2H-SiC (under uniaxial strain of +0.8% in the [1-100] direction) was studied in DFT-PBEsol, where its average volume per atom equals 10.4 A^3/atom. In the lab, unstrained SiC (P63mc) shows a volume of 10.34 Å³/atom (diffraction).

In2GaAlP4 [Cm] (-3.6% biaxial strain in the (100) plane) was studied in r2SCAN+D4, where its εs equals 11.1.

BiP3 [R3] was studied in GW (G0W0@PBEsol), where its computed energy band gap equals 0.96 eV.

Within DFT-HSE06, HfRb2IBr5 [I4mm] (shear strain of +0.75% between the [110] and [001] directions) is found to have a computed lowest direct bandgap of 3.792 eV.